First-principles data

formula, space group, case, experimental value, functional, remark, result
AuF2, #12, -, -, HSE06, -, theoretical min. direct gap 2.35 eV; density 6.82 g/cc
LiYbAs, P63/mmc, -, -, r²SCAN, -, ΔH_f -1.17 eV atom⁻¹
BiPbTh, #129, -, -, r2SCAN+rVV10, -, total magnetic moment per atom 0.00 μB per atom
RuAg2SbO6, #5, -, -, r²SCAN, -, ΔH_f -0.96 eV atom⁻¹
Cu3Fe2AlO6, C2/m, -, -, r²SCAN, -, atomic volume 10.8 Å³ per atom
CrVP, #129, no spin, -, PBE, -, modulus of rigidity 59 GPa; elastic modulus 162 GPa
Sn4V3CsSb, #191, -, -, r²SCAN, -, total magnetic moment per atom 0.00 μB per atom
Li3NbSe4, P-43m, -, -, PBE, -, modulus of rigidity 5.6 GPa; elastic modulus 14 GPa
Ba(OH)2·H2O, #6, -, -, "r2SCAN+rVV10, Reuss's bound at 300 K", -, r2SCAN Reuss-averaged bulk modulus at 300 K 37 GPa
PbBa2O4, #139, -, density = 7.34 g/cm³ (tetragonal), HSE06+D3, -, theoretical min. direct gap 3.47 eV; density 7.61 g/cc; energy relative to competing phases -19 meV/atom
baddeleyite-type ScOF, -, -, volume = 11.46 Å³/atom (diffraction), r²SCAN, -, atomic volume 11.4 Å³ per atom
AuKS2, #13, -, -, HSEsol, -, ΔH_f -0.53 eV atom⁻¹
CuKCl3, #14, -, -, PBE, -, total magnetic moment per atom 0.00 μB per atom
Rh2GdH3, #166, -, -, r²SCAN, -, compression modulus 131 GPa
Si3(NH3)H3NBr6, P1, -, -, r2SCAN+D4, -, atomic volume 21.6 Å³ per atom
BiEuLi, #62, -, -, HSE06, -, theoretical min. direct gap 0.32 eV
EuIr2Si2, I4/mmm, -, -, r²SCAN, the magnetic order is undecided, largest atom-resolved magnetic moment 6.68 μB; saturation magnetization 0.00 T; spin polarization ratio at the Fermi energy (absolute value) 0.0 %; energy of the lowest non-ferromagnetic order relative to the ferromagnetic state -2 meV per magnetic atom
BiBaNa, #189, -, -, PBE, -, total magnetic moment per atom 0.00 μB per atom
CaAl2O4, P21/m, -, -, HSE06, -, theoretical bandgap 6.89 eV
Fe2WO6, I41/amd, -, -, PBE, -, largest atom-resolved magnetic moment 3.16 μB; saturation magnetization 0.00 T; spin polarization ratio at the Fermi energy (absolute value) 0.0 %; energy of the lowest non-ferromagnetic order relative to the ferromagnetic state 0.0 meV per magnetic atom
KCaPdSb, Pnma, -, -, r²SCAN, -, atomic volume 28.4 Å³ per atom
Mg5Li2B4N8, #23, -, -, r²SCAN, -, atomic volume 13.8 Å³ per atom
OsMg2H6, #225, -, -, the RPA on formation and cohesion (on PBE's orbitals), -, RPA formation energy -0.33 eV atom⁻¹; RPA atomization energy per atom 3.11 eV atom⁻¹
HfSn2, P6222, -, -, r²SCAN, -, atomic volume 22.3 Å³ per atom
LaCrO3, Pnma, -, -, "r2SCAN linear response, mean field", -, mean-field T_N from linear-response exchange constants 308 K
K2Mn(BO3)2, R-3m, -, -, r²SCAN, -, largest atom-resolved magnetic moment 2.46 μB; saturation magnetization 0.00 T; energy of the lowest non-ferromagnetic order relative to the ferromagnetic state -18 meV per magnetic atom
Hg5Te2Br12, #1, -, -, r2SCAN+rVV10, -, ΔH_f -0.46 eV atom⁻¹
Cu2RbI3, #63, -, -, HSEsol, -, total magnetic moment per atom 0.00 μB per atom
ZrTiBi, I4/mmm, -, -, PBE, -, total magnetic moment per atom 0.00 μB per atom
Li4CoCuSi3, P3m1, -, -, "a learned potential, on a structure that the potential relaxed and DFT didn't", -, "MLIP-relaxed volume (no DFT relaxation) 11.79 Å³ per atom; formation energy from a machine-learning potential on its own relaxed structure without DFT relaxation -0.261 eV atom⁻¹; MLP-predicted formation energy with respect to competing phases for a structure relaxed by the MLP only, without DFT 62 meV/atom"
BaNa4O3, #119, -, -, r²SCAN, -, density 3.40 g/cc; energy relative to competing phases 35 meV/atom; cohesive energy per atom 3.53 eV atom⁻¹
EuCs4Si2Se6, #5, -, -, PBE, -, density 4.26 g/cc; energy relative to competing phases 52 meV/atom; cohesive energy per atom 3.40 eV atom⁻¹